## body-centered cubic Li, +0.8% isotropic strain within the (001) plane
WC results
resistivity–mean free path product in the basal plane: 9.394 10⁻¹⁶ Ω m²
c-axis resistivity–mean free path product: 9.367 10⁻¹⁶ Ω m²

## rocksalt CaSe, -2% isotropic strain within the (001) plane
TASK results
theoretical direct band gap: 4.157 eV
lab value: unstrained CaSe (NaCl structure, Fm-3m): smallest direct gap 4.9 eV (2 K, at X)

## NaZnSb (P4/nmm, no. 129), +1% isotropic strain within the (001) plane
PET-OMAD-S (machine-learned potential) results
strain energy E_s: 1.038 meV per atom
direction-averaged in-plane stress σ_ip (positive for tension): 0.683 GPa

## NaYS2 (R-3m, no. 166), at 0.5 GPa
DFT-PBEsol results
remark: without LO-TO splitting
highest optical phonon frequency at Γ: 274 cm-1
lab value: NaYS2 (R-3m) at ambient pressure: highest zone-centre phonon 279 cm⁻¹ (powder, Raman)

## NiAs-type PdSb, +3% isotropic strain within the (0001) plane
PBE+rVV10L results
atomic volume: 21.4 Å3/atom
lab value: unstrained PdSb (P63/mmc): volume 20.10 Å³/atom (diffraction)

## Ca3GeAs (Pm-3m, no. 221)
PW91 results
ν (Hill average): 0.256
v_L (polycrystal): 4.677 km s⁻¹
transverse sound velocity v_t of the polycrystalline aggregate: 2.677 km s⁻¹
Debye temperature Θ_D from the average sound velocity: 276.1 K

## ordered Cd0.5Zn0.5 (Fd-3m, no. 227)
DFT-PBEsol results
lowest optical phonon frequency at Γ (imaginary shown as negative): 77.82 cm-1

## marcasite-type FeSe2 (Pnnm, no. 58), -1.2% isotropic strain within the (100) plane
GW (G0W0 from PBE) results
theoretical E_gap: 0.77 eV
lab value: unstrained FeSe2 (orthorhombic, Pnnm): band gap 1.0 eV

## TiN, at 1.5 GPa
DFT-PBE results
atomic volume: 9.6 Å3/atom
lab value: TiN (Fm-3m) at ambient pressure: volume 9.49 Å³/atom (diffraction)

## ScInAlN3 (P3m1, no. 156)
DFT-PBEsol results
elastic stiffness c13: 99.89 GPa
elastic stiffness c33: 439.2 GPa
elastic stiffness c44: 112.4 GPa
ν (Hill average): 0.251
v_L (polycrystal): 8.045 km s⁻¹
transverse sound velocity v_t of the polycrystalline aggregate: 4.639 km s⁻¹

## MnP-type NiSi (Pnma)
DFT-PBEsol results
atomic volume: 11.8 Å3/atom
lab value: volume 12.10 Å³/atom (diffraction)

## ordered Mg0.5Zn0.5O (P4/mmm, no. 123), (001)-plane biaxial strain: +2.4%, cell clamped out of plane
rigid-ion Morse (force field) results
strain energy E_s: 12.55 meV per atom
direction-averaged in-plane stress σ_ip (positive for tension): 8.336 GPa

## ZrPtGe (F-43m)
SevenNet-l3i5 (machine-learned potential) results
Hill-averaged shear modulus G_H: 35.00 GPa
VRH Young's modulus: 97.27 GPa
elastic stiffness c11: 176.3 GPa
elastic stiffness c12: 132.1 GPa
elastic stiffness c44: 47.59 GPa
ν (Hill average): 0.390

## VNbCN (Pmm2, no. 25), lattice parameters set to TaNbCN values
DFT-r2SCAN results
average distance from each atom to its closest neighbor: 2.239 Å
average V-site bond length (6 nearest neighbors): 2.232 Å

## K (Im-3m), -0.8% biaxial strain in the (110) plane
DFT-PBE results
atomic volume: 63.6 Å3/atom
lab value: unstrained K (Im-3m): volume 72.23 Å³/atom (78 K, diffraction)

## CsHgBr3 (Pm-3m, no. 221)
DFT-r2SCAN results
ΔH_f: -1.27 eV per atom

## LiMgN (F-43m)
DFT (LDA) results
ΔH_f: -0.92 eV per atom

## CrB-type CaSi (Cmcm), -0.8% biaxial strain in the (001) plane
PET-OMAD-S (machine-learned potential) results
atomic volume: 22.7 Å3/atom
lab value: unstrained CaSi (Cmcm): volume 24.22 Å³/atom (diffraction)

## ordered Cd0.5Hg0.5S (P3m1, no. 156), at 2 GPa
PET-OMAD-S (machine-learned potential) results
atomic volume: 24.3 Å3/atom

## fcc Rb
DFT-r2SCAN results
electron-phonon interaction constant lambda: 0.091
electronic mean free path at T = 300 K: 59.12 nm

## InGaAlAs3 (Imm2, no. 44)
DFT-PBEsol results
remark: without LO-TO splitting
highest optical phonon frequency at Γ: 358 cm-1

## ReP2 (P6_3/mmc, no. 194)
PET-OMAD-S (machine-learned potential) results
atomic volume: 15.2 Å3/atom

## SnGe4C (I-4m2, no. 119)
DFT-r2SCAN results
D(E) averaged from about 0.2 eV below to about 0.2 eV above E_F: 0.162 states/eV per atom

## zinc-blende InSb (F-43m)
DFT-PBEsol results
atomic volume: 34.7 Å3/atom
lab value: volume 33.98 Å³/atom (diffraction)

## ScNi2Si2 (I4/mmm, no. 139)
DFT-PBEsol results
atomic volume: 13.6 Å3/atom

## O3-LiCoO2, +1.5% isotropic strain within the (0001) plane
GW (G0W0 from PBE) results
theoretical E_gap: 1.92 eV

## AlBN2 (P-4m2, no. 115)
DFT (LDA) results
theoretical E_gap: 3.01 eV

## galena (PbS) (Fm-3m, no. 225)
DFT-HSE06 results
theoretical E_gap: 0.87 eV
lab value: band gap 0.41 eV (bulk)

## BN (P-6m2, no. 187)
GW (G0W0 from PBE) results
theoretical E_gap: 5.96 eV
lab value: optical gap 6.04 eV (deep-UV cryogenic micro-photoluminescence of the exciton)

## β-HgS, at 2 GPa
Stillinger-Weber (force field) results
atomic volume: 24.4 Å3/atom
lab value: HgS (F-43m) at ambient pressure: volume 25.05 Å³/atom (diffraction)

## NiCuAl (P3m1)
DFT-r2SCAN results
lowest optical phonon frequency at Γ (imaginary shown as negative): 109.3 cm-1
e-ph resistivity at 300 K (I ∥ ab): 8.874 uOhm cm
phonon-induced electrical resistivity in the c direction at 300 K: 6.219 uOhm cm
electron-phonon interaction constant lambda: 0.227
electronic mean free path at T = 300 K: 11.91 nm

## AlBAs2 (P3m1, no. 156)
GW (G0W0 from PBE) results
theoretical E_gap: 0.78 eV